First-principles data

In3Al2P2Sb3 (R3m), -1.5% uniaxial strain along [1-100] by PET-OMat-S (machine-learned potential) → V/N 29.5 Å³/atom
InBi (F$\bar{4}$3m) by PBEsol+D3(BJ) → V/N 36.3 Å³/atom; vs experiment: InBi (P4/nmm): volume = 29.88 Å³/atom (diffraction)
InGa$_4$P$_2$As$_3$ (R3m), -1.2% equibiaxial strain in (0001) by MACE-MPA-0 (machine-learned potential) → V/N 23.3 Å³/atom
Mg$_8$NiRh$_3$ (C2/m) by r2SCAN+rVV10 → V/N 16.7 Å³/atom